DFT results

DFT-PBE predicts that YSbSe3 (Immm) (remark: doubtful) has an average DOS within approximately ±0.2 eV of the Fermi level of 0.318 states/eV per atom. DFT-PBE predicts that magnesium antimonide (P-3m1) has an E_f of -0.4 eV per atom. In the lab, it shows a formation enthalpy of -240 kJ/mol (298 K, thermochemical tables).